CoNi₄Pd₂ (R3m)
functional: SevenNet-l3i5 (machine-learned potential)
formation energy from the elements: 0.1 eV/atom

Al₃Co₂Zn (P4/mmm), (101) surface, 8.2 Å thin film
functional: DFT-PBEsol
work function Φ: 4.2 eV

AsCs₄MgP (R3m)
functional: WC
formation energy from the elements: -0.5 eV/atom

Pb5SSe4 (P-1)
functional: SCAN0
theoretical electronic band gap: 1.6 eV

ZnCd4S5 (I-4)
functional: PET-MAD-S 1.6 (machine-learned potential)
bulk modulus K: 63 GPa

Br₆FeZr (C2/m)
functional: DD-r2SCANH
theoretical electronic gap between occupied and empty levels: 3.705 eV
maximum spin magnetic moment on a single atom: 3.721 μB

Fe₃Pt₃V₂ (C222)
functional: MACE-MPA-0 (machine-learned potential)
bulk modulus K: 195 GPa

O₈Pd₂PtZn₂ (C2/m)
functional: DFT (r2SCAN)
D_calc: 7.454 g cm⁻³
average nearest-neighbor distance: 1.989 angstrom
lattice constant a: 9.718 angstrom
cell parameter along the b axis: 5.926 angstrom
unit cell dimension c: 5.268 angstrom
lattice parameter β (conventional cell): 101.7 °

M'-yttrium tantalate (P2/c)
functional: B3LYP
theoretical width of the largest electronic gap close to E_F: 5.926 eV
theoretical electronic gap between occupied and empty levels: 5.926 eV
expt.: band gap 5.1 eV (powder, absorption edge and luminescence excitation)

Rh₃Sn₄ (R3̄m), (112̄0) surface, 10.2 Å thin film
functional: DFT (r2SCAN)
surface energy γ: 1.2 J m⁻²

BeCdSe2 (I-42d), (110) surface, 6.0 Å film
functional: DFT (r2SCAN)
theoretical lowest direct bandgap: 2.703 eV

N₅Nb₂Zr₃ (C2/m)
functional: DFT-PBEsol
remark: without LO-TO splitting
ω_max(Γ): 563 cm^-1

FeNb₂Pd (P4/mmm)
functional: MACE-MPA-0 (machine-learned potential)
lowest zone-centre optic mode frequency (negative when imaginary): 73.65 cm^-1

PtSnY (P6̄2m), (101̄0) surface, 19.3 Å thin film
functional: PET-OMat-S (machine-learned potential)
surface energy γ: 1.1 J m⁻²

FeNi4 (C2/m), (100) surface, 3.6 Å film
functional: DFT-PBEsol
work function Φ: 5.0 eV
expt.: FeNi4 (Fm-3m): work function 5 eV

NiPt₉Ta₂ (P4/mmm), V(Pt)[0] (site 3 of 4), supercell size: 24 atoms
functional: DFT (r2SCAN)
density of states within about 0.4 eV of the Fermi energy: 0.493 states/eV per atom
near-E_F spin polarization: -27.64 %
total spin magnetic moment of the cell: 2.964 μB
maximum spin magnetic moment on a single atom: 1.141 μB